{"compound": "CrSnTe3", "system": "two-dimensional (2D) nanosheet", "method": "LDA", "magnetic moment [μB/atom]": 0.60}
{"compound": "CdMnS2", "space_group": "P3m1", "method": "LDA", "remark": "not the ground state", "magnetic moment [μB/atom]": 1.25}
{"compound": "Sr2GdMoO6", "space_group": "P21/c", "method": "PBE+U", "magnetic moment [μB/atom]": 0.80}
{"compound": "ThCr2Si2-type PrCo2Si2", "system": "+0.8% (001) biaxial strain", "method": "PBE", "remark": "doubtful", "magnetic moment [μB/atom]": 0.27}
{"compound": "antiperovskite Mn3GaC", "system": "ferromagnetic", "method": "AM05", "magnetic moment [μB/atom]": 0.78, "observed": "Mn3GaC (Pm-3m): saturation moment per atom = 0.6622 μB (powder, in a saturating field, 4.2 K, high-field magnetisation)"}
{"compound": "FeGeSi", "space_group": "Fmmm", "method": "TPSS", "magnetic moment [μB/atom]": 0.00}
{"compound": "RuFe2Ni", "space_group": "P4/mmm", "system": "uniaxial strain ∥ [001]: +2%", "method": "r2SCAN", "magnetic moment [μB/atom]": 1.93}
{"compound": "Ba2FeNbO6", "space_group": "P4/mmm", "system": "+0.8% (110) biaxial strain", "method": "PBE", "magnetic moment [μB/atom]": 0.44}
{"compound": "K6MnO4", "space_group": "P63mc", "system": "(0001)-layered antiferromagnetic order", "method": "vdW-DF-C09", "magnetic moment [μB/atom]": 0.00}
{"compound": "FeCoNi", "space_group": "Imm2", "method": "LDA", "magnetic moment [μB/atom]": 1.63, "observed": "Fe0.333Co0.333Ni0.333 (alloy, Fm-3m): saturation moment per atom = 1.702 μB (5 K, SQUID magnetometry)"}
{"compound": "MnRuPt4Al2", "space_group": "R-3m", "method": "PBEsol", "remark": "doubtful", "magnetic moment [μB/atom]": 0.44}
{"compound": "FeRhPdAl", "space_group": "Pmmm", "method": "LDA", "remark": "not the ground state", "magnetic moment [μB/atom]": 0.84}
{"compound": "Fe8PtNi3", "space_group": "P-3m1", "method": "PBEsol", "magnetic moment [μB/atom]": 1.91}
{"compound": "CrPtS4", "space_group": "P2/m", "method": "rVV10", "magnetic moment [μB/atom]": 0.40}
{"compound": "Zr5Ni3B", "space_group": "P63/mcm", "method": "PBE", "magnetic moment [μB/atom]": 0.00}
{"compound": "BiCrO3", "space_group": "P4mm", "system": "at 6 GPa", "method": "PBEsol", "magnetic moment [μB/atom]": 0.59, "observed": "BiCrO3 (C2/c) at ambient pressure: saturation moment per atom = 0.01 μB (in a saturating field, approximate weak net moment of antiferromagnet, below 120 K)"}
{"compound": "KNaCr2Se4", "space_group": "C2/m", "system": "(100)-layered antiferromagnetic order", "method": "PBEsol", "magnetic moment [μB/atom]": 0.00}
{"compound": "PdNi", "space_group": "R-3m", "method": "PBEsol", "magnetic moment [μB/atom]": 0.54}
{"compound": "L12 Ni3Al", "system": "uniaxial strain ∥ [001]: +0.8%", "method": "PBE", "magnetic moment [μB/atom]": 0.17, "observed": "unstrained Ni3Al (Pm-3m): saturation moment per atom = 0.0563 μB (magnetization measurement)"}
{"compound": "AgFeF4", "space_group": "P21/c", "method": "PBE+U", "magnetic moment [μB/atom]": 0.00}
{"compound": "GdIr4Cu2Zn6", "space_group": "Immm", "method": "PBE+U", "magnetic moment [μB/atom]": 0.55}
{"compound": "VSSe", "system": "two-dimensional (2D) nanosheet, using the MoSSe cell parameters", "method": "MS2", "magnetic moment [μB/atom]": 0.33}
{"compound": "Ta4MoWCo2", "space_group": "P4/mmm", "system": "+2.25% (110) biaxial strain", "method": "PBE", "magnetic moment [μB/atom]": 0.26}
{"compound": "Mn3InC", "space_group": "Pm-3m", "system": "ferromagnetic", "method": "AM05", "magnetic moment [μB/atom]": 0.88}
{"compound": "SrBaRu2O6", "space_group": "P4/mmm", "method": "SCAN", "magnetic moment [μB/atom]": 0.00}
{"compound": "fcc Co", "system": "uniaxial strain ∥ [111]: +1.5%", "method": "PW91", "magnetic moment [μB/atom]": 1.66, "observed": "unstrained Co (fcc, Fm-3m): saturation moment per atom = 1.7 μB (approximate value)"}
{"compound": "LiAg3Rh2O6", "space_group": "C2/m", "system": "+4.5% uniaxial strain along [001]", "method": "r2SCAN", "magnetic moment [μB/atom]": 0.17}
{"compound": "Mn2GaAlSn2", "space_group": "P4mm", "system": "(100)-layered antiferromagnetic order", "method": "LAK", "magnetic moment [μB/atom]": 0.00}
{"compound": "VHI", "space_group": "P63/mmc", "method": "HSE06", "magnetic moment [μB/atom]": 1.00}
{"compound": "VSiC2", "space_group": "P3m1", "method": "PBEsol", "magnetic moment [μB/atom]": 0.06}
{"compound": "Nb2WCrN4", "space_group": "Fmm2", "method": "optB88-vdW", "magnetic moment [μB/atom]": 0.16}
{"compound": "Ruddlesden–Popper Sr2FeO3F", "method": "PBEsol", "magnetic moment [μB/atom]": 0.62}